Simulation summary

| Formula | Space group | Case | Functional | Remark | Result | measured |
|---|---|---|---|---|---|---|
| ordered Sr$_{0.5}$Ca$_{0.5}$F$_{2}$ | No. 123 | Bi substitutional on Ca, substituted fraction x = 1/4 | PBE | - | lattice parameter a 4.101 Å; lattice parameter c 5.718 Å; average nearest-neighbor distance at the 8-coordinate dopant site 2.594 Å; lattice volume change on a per-atom basis 4.230 % | - |
| CuAu-ordered GaAlAs2 | P-4m2 | - | PBE | - | computed width of the largest electronic gap close to E$_{F}$ 1.137 eV; computed HOMO-LUMO energy gap ΔE$_{HL}$ 1.137 eV | - |
| In3Al2P3As2 | R3m | (11-20) surface, 4.1 Å film | WC | - | ionization energy 5.44 eV | - |
| ordered Ba$_{0.5}$Sr$_{0.5}$Te | No. 123 | - | r²SCAN+D3(BJ) | - | maximum zone-centre vibrational frequency of the computational cell 122.6 cm-1; BaTe–SrTe mixing energy (Fm$\bar{3}$m endmembers as reference) 25.29 meV per atom | - |
| Ti$_{2}$TaBa$_{3}$O$_{9}$ | No. 164 | N substitutional on O (next to 2 Ti), substituted fraction x = 1/18 | PBE | - | lattice parameter a 5.746 Å; lattice parameter c 7.052 Å; average nearest-neighbor distance at the 2-coordinate dopant site 1.901 Å; lattice volume change on a per-atom basis 0.620 % | - |
| ordered Sn$_{0.1875}$Si$_{0.3125}$Ge$_{0.5}$ | No. 1 | neutral Sn vacancy (site 2 of 3), 32-atom simulation cell | PBEsol | doubtful | M$_{tot}$ per cell 0.111 μB; largest local spin magnetic moment μ$_{spin}$ 0.018 μB | - |
| rhombohedral BN | - | 2D form, layer count 3 | non-SCC DFTB+LJ (tight binding) | - | average electron effective mass 0.54 m_0 | - |
| Zn$_{5}$Cd$_{5}$S$_{2}$Te$_{8}$ | No. 1 | neutral Zn vacancy (site 5 of 5), 40-atom simulation cell | LDA | - | computed HOMO-LUMO energy gap ΔE$_{HL}$ 0.000 eV | - |
| Sb$_{2}$Se$_{3}$ | No. 62 | 2D form, layer count 2 | HSE06 | - | ionization energy 5.33 eV | Sb2Se3 (orthorhombic, Pbnm setting, Pnma): ionisation energy 5.13 eV ((100) face, XPS valence band edge and secondary electron cut-off) |
| Ca$_{3}$S$_{2}$Se | No. 187 | (11$\bar{2}$0) surface plane, 10.0 Å thick | LDA | doubtful: it includes the strain energy of another functional's geometry | surface formation energy 0.90 J m⁻² | - |
| sphalerite (ZnS) | - | - | HSE06+D3(BJ) | - | computed band gap 3.48 eV | band gap 3.6 eV (sphalerite, at Γ) |
| SnCdF$_{6}$ | No. 148 | Al substitutional on Sn, substituted fraction x = 1/4 | PBE | - | lattice parameter a 5.504 Å; lattice parameter c 14.61 Å; average nearest-neighbor distance at the 6-coordinate dopant site 1.836 Å; lattice volume change on a per-atom basis -3.153 % | - |
| L12 Pt$_{3}$Mn | - | Au substitutional on Mn, substituted fraction x = 1/8 | PBE | - | energy of substitution 1.73 eV | - |
| AlFeLa$_{2}$O$_{6}$ | No. 148 | Ni substitutional on Fe, substituted fraction x = 1/4 | PBEsol+U | - | M$_{tot}$ per cell 16 μB; largest local spin magnetic moment μ$_{spin}$ 3.720 μB | - |
| Al$_{4}$ScYN$_{6}$ | No. 8 | Ge substitutional on N (site 2 of 4), substituted fraction x = 1/18 | RPBE | - | M$_{tot}$ per cell 1 μB; largest local spin magnetic moment μ$_{spin}$ 0.145 μB | - |
| ordered WSe$_{1.5}$Te$_{0.5}$ | No. 156 | neutral Te on the W site (next to 3 Se and 3 Te), 24-site supercell, all Δμ = 0 relative to the elemental phases | PET-MAD-S 1.6 (machine-learned potential) | doubtful: it includes the strain energy of another functional's geometry | E$_{f}$ 4.31 eV | - |
| ordered Cd$_{0.2}$Hg$_{0.8}$Te | No. 22 | Ag substitutional on Hg (site 1 of 2), substituted fraction x = 1/12 | PET-OMat-S+D3(BJ) (machine-learned potential) | - | energy of substitution 0.41 eV | - |
| W2Mo | Fmmm | (010) surface, 4.5 Å film | PBE | doubtful: it includes the strain energy of another functional's geometry | surface formation energy 3.05 J m⁻² | - |
| SnZr$_{2}$Sr$_{2}$BaO$_{9}$ | No. 65 | - | PBE | - | volume 14.5 Å3/atom | - |
| AlP | - | thin (110)-oriented layer, ~10 Å thick, outermost P replaced by Sb | PBE | - | WF 4.31 eV | - |
| MgHg2 | - | (001) film, about 14 Å thick (on the ordered crystal's own axes) | vdW-DF-C09 | - | computed band gap 0.00 eV | - |
| Al3SbAs2 | Cmc21 | - | PBEsol | - | bulk modulus 65 GPa | - |
| Al$_{3}$GaSbAs$_{3}$ | No. 6 | - | PBEsol | doubtful: the gap is so narrow that the bands may be inverted | average electron effective mass 0.08 m_0 | - |
| portlandite (CaH$_{2}$O$_{2}$) | - | 2D form, layer number N = 1 | PBE+D3(BJ) | - | E$_{vac}$ − E$_{CBM}$ 1.19 eV | - |